DFT results

| Crystal | Space group | Case | Theory | Remark | Result | experiment |
|---|---|---|---|---|---|---|
| hcp nickel(101̄0) surface | - | 4.3 Å film | PBE | - | magnetization M 0.7 Bohr magnetons per atom | - |
| Cu₃In₂AlO₆ | C2/m | - | PBEsol | - | conduction-band effective mass 0.53 mₑ | - |
| CsRbH₂ | R3̄m | - | PBEsol | - | unit-cell edge length a 4.284 Å; c 21.16 Å | - |
| alpha-lithium oxide(1 1 1) surface | - | 7.9 Å film | HSE06@PBE | - | ionization potential (IP) 5.2 eV | - |
| cubic lanthanum dihydride | - | - | WC | - | formation energy from the elements -0.7 eV/atom | formation enthalpy -208 kJ/mol (roughly) |
| boron phosphide | - | (110)-cut slab, about 10 Å thick, with N for the outermost P | PBEsol | - | average nearest-neighbour interatomic distance 1.766 Å; thickness between the outermost atoms 6.982 Å; nearest-neighbor distance between a substituted site and the rest of the film 1.537 Å | - |
| MnZrO₃ | R3c | - | PBEsol | not the ground state | conduction-band effective mass 2.13 mₑ | - |
| ScCu₂N₂Cl | P6̄m2 | Sr at the Sc position, 1 in 4 | r2SCAN | - | substitutional energy 3.7 eV | - |
| nickel disilicide(1 0 0) surface | I4/mcm | 5.5 Å film | PBEsol | - | average nearest-neighbour interatomic distance 2.271 Å; film thickness t from the outermost nuclear positions 4.176 Å; shortest nearest-neighbor distance 2.266 Å | - |
| tungsten diselenide | - | freestanding sheet | WC | - | ionization potential (IP) 5.3 eV | - |
| cubic strontium nickel tungstate | - | - | r2SCAN | - | magnetization M 0.2 Bohr magnetons per atom | - |
| InGaSSe | R3m | - | r²SCAN+rVV10 | - | conduction-band effective mass 0.15 mₑ | - |
| ScAg₂ | I4/mmm | Hf at the Sc position, 20% Hf | MS2 | - | N(E) within ~0.4 eV of E_F 0.368 states/eV per atom | - |
| zinc blende ZnSe(1 1 0) surface | - | 13.9 Å film | Stillinger-Weber (force field) | - | surface energy per unit area 1.0 J/m² | surface energy 0.6 J/m² ((110) face, fracture energy, fracture experiments) |
| Ca₂Si₃C | R32 | - | WC | - | N(E) within ~0.4 eV of E_F 0.303 states/eV per atom | - |
| ZnGe₂O₅ | Cmcm | - | SevenNet-l3i5 (machine-learned potential) | - | Hill shear modulus 60.69 GPa; Young's modulus (Voigt–Reuss–Hill average) 162.3 GPa; frequency of the highest optical mode at Γ in the computed cell 802.5 cm⁻¹; Poisson's ratio (Voigt–Reuss–Hill average) 0.337; longitudinal sound speed in the polycrystalline material 6.770 km s⁻¹; aggregate shear-wave velocity V_S 3.356 km s⁻¹ | - |
| lanthanum aluminate | I4/mcm | Ge at the Al position, 1 in 8 | PBE | - | unit-cell edge length a 5.375 Å; c 7.766 Å; average bond length at the dopant site (6 nearest neighbors) 1.912 Å; relative variation of the volume per atom 0.761 % | - |
| Au₃In(1 0 0) surface | Pmmn | 4.7 Å film | LDA | - | average nearest-neighbour interatomic distance 2.896 Å; film thickness t from the outermost nuclear positions 2.450 Å; shortest nearest-neighbor distance 2.867 Å | - |
| TiPtSe3Te | Pm | sheet, 1 layer | rev-vdW-DF2 | - | N(E) within ~0.2 eV of E_F 0.273 states/eV per atom | - |
| FeCoPt | P3m1 | - | EAM (force field) | - | mean atomic volume 12 Å³/atom | - |
| delta-AuSn | P6₃/mmc | Pd at the Au position, 12.5% Pd | LDA | doubtful | N(E) within ~0.4 eV of E_F 0.348 states/eV per atom | - |
| MoAl₁₂(0 0 1) surface | Im3̄ | 11.3 Å film | PBEsol | doubtful | N(E) within ~0.2 eV of E_F 0.451 states/eV per atom | - |
| Ge₂Si₉C | P3m1 | - | PBEsol | - | unit-cell edge length a 3.746 Å; c 18.65 Å | - |
| L10 NiFe | P4/mmm | (110) surface, 10.7 Å film | PBEsol | - | maximum atom-resolved spin moment 2.940 Bohr magnetons | - |